compound & symmetry & system & functional & remark & result & measured \\
\hline
Cr$_3$Mo$_4$TiN$_8$ & P3m1 & -3% (0001) biaxial strain & MACE-MPA-0 (machine-learned potential) & - & energy relative to the unstrained structure 37.88 meV atom⁻¹; mean in-plane stress (negative in compression) -22.65 GPa & - \\
NbTaLa$_2$O$_8$ & P2 & - & LAK & - & CBM effective mass 2.39 m₀ & - \\
CoMnP & P-62m & - & SevenNet-l3i5 (machine-learned potential) & without LO-TO splitting & ω$_{max}$(Γ) 393 cm-1 & - \\
Mo$_4$S$_3$Te$_5$ & Pm & -1.5% (001) biaxial strain & PET-OMAD-S+D3(BJ) (machine-learned potential) & - & energy relative to the unstrained structure 5.719 meV atom⁻¹; mean in-plane stress (negative in compression) -3.009 GPa & - \\
Ni$_4$PtMn$_2$Fe & P4mm & - & MACE-MPA-0 (machine-learned potential) & - & volume 12.1 Å³ per atom & - \\
VNb2TaO8 & Pm & - & PBEsol & - & smallest first-neighbour distance of vanadium 1.945 Å; largest V–ligand distance in the first coordination shell 2.040 Å & - \\
Al$_3$InZn$_2$O$_8$ & R-3m & - & PBE & - & hole effective mass (harmonic mean over directions) 1.828 m₀ & - \\
paraelectric NbLiO$_3$ & - & - & PBEsol & - & volume 10.6 Å³ per atom & volume 10.29 Å³/atom (diffraction) \\
ZnCdMg$_2$O$_4$ & P3m1 & (11-20) in-plane biaxial strain of +3.6%, no out-of-plane cell relaxation & PBE & - & frequency of the lowest Γ-point optical mode (negative values denote imaginary frequencies) 55.71 cm-1 & - \\
cubic GaAs & - & (001) in-plane biaxial strain of -2.4%, no out-of-plane cell relaxation & HSE06@PBE & - & calculated band gap 1.23 eV & unstrained GaAs (zincblende, F-43m): band gap 1.43 eV \\
GaSc$_3$Cu$_2$O$_8$ & R-3m & - & WC & doubtful & density of states N(E) averaged over approximately E$_F$ ± 0.4 eV 0.518 states/eV per atom; spin polarisation near the Fermi level -67.20 % & - \\
Ni$_9$PtFe$_2$ & P4/mmm & - & WC & - & density of states N(E) averaged over approximately E$_F$ ± 0.4 eV 1.098 states/eV per atom; spin polarisation near the Fermi level -52.47 %; largest single-site spin moment (m$_{max}$) 2.897 Bohr magnetons & - \\